Simulation summary

Cs2CuF6 [Fm-3m], -3% uniaxial strain along [111]; MACE-MPA-0 (machine-learned potential); strain-induced change in total energy: 1.231 meV/atom; axial stress under uniaxial loading (tensile positive): -0.536 GPa
Mg$_{2}$HgZn$_{2}$O$_{5}$ [R3m, rhombohedral]; MACE-MPA-0 (machine-learned potential); bulk modulus: 106 GPa
Fe$_{2}$CoPd [P4/mmm, tetragonal], ε$_{biax}$ = -1.5% in the (001) plane; EAM (force field); mean atomic volume: 12.4 Å3/atom
Sn$_{2}$Si$_{3}$Ge$_{5}$ [R3m, rhombohedral], sheared by +6.75% between the [010] and [001] axes; GFN1-xTB (tight binding); strain-induced change in total energy: 9.679 meV/atom; shear stress τ: 1.805 GPa
Hf$_{2}$TiO$_{6}$ [I4/mmm, tetragonal], under 16 GPa; LDA; computed min. direct gap: 1.435 eV
WSeTe [P$\bar{3}$m1, trigonal], ε$_{biax}$ = +2% in the (0001) plane, all other strains zero; rev-vdW-DF2; strain-induced change in total energy: 10.25 meV/atom; avg. in-plane stress (+ = tension): 3.497 GPa
Cd$_{2}$SSe [P3m1, trigonal], ε$_{biax}$ = -2.4% in the (0001) plane; PBE0; computed band gap: 2.04 eV
B$_{4}$PN$_{3}$ [P$\bar{4}$3m, cubic]; PET-OMat-S (machine-learned potential); mean atomic volume: 7.4 Å3/atom
W$_{4}$S$_{7}$Te [Cm, monoclinic]; HSE06@PBE; computed min. direct gap: 1.935 eV
CoNiGeSi [P2$_{1}$, monoclinic]; r2SCAN+rVV10; density of states N(E) averaged over approximately E$_{F}$ ± 0.2 eV: 0.441 states/eV per atom
KLiTe [P4/nmm, tetragonal], ε$_{biax}$ = +3% in the (001) plane; GGA-PBEsol; mean atomic volume: 30.1 Å3/atom [expt.: unstrained KLiTe (P4/nmm): volume 30.12 Å³/atom (diffraction)]
NbWS$_{4}$ [P$\bar{6}$m2, hexagonal], sheared by +1.12% between the [1$\bar{1}$00] and [11$\bar{2}$0] axes; PBE+D3(BJ); density of states N(E) averaged over approximately E$_{F}$ ± 0.2 eV: 0.422 states/eV per atom; strain-induced change in total energy: 0.555 meV/atom; shear stress τ: 0.873 GPa
TiTa$_{2}$Al$_{9}$ [Fmmm, orthorhombic], ε$_{biax}$ = +1% in the (001) plane; EAM (force field); mean atomic volume: 17.5 Å3/atom
Ge$_{2}$SeTe [Cm, monoclinic], Cm site ordering, fraction of unlike pairs = 56%; GGA-PBEsol; mean atomic volume: 24.0 Å3/atom
AgNaCl2 [R-3m]; PET-MAD-S 1.6 (machine-learned potential); mean atomic volume: 21.9 Å3/atom
ZnPbO$_{2}$ [P4mm, tetragonal], -3% [100] uniaxial strain, lateral dimensions fixed; rev-vdW-DF2 (remark: doubtful); directionally averaged hole effective mass (harmonic mean): 0.699 m0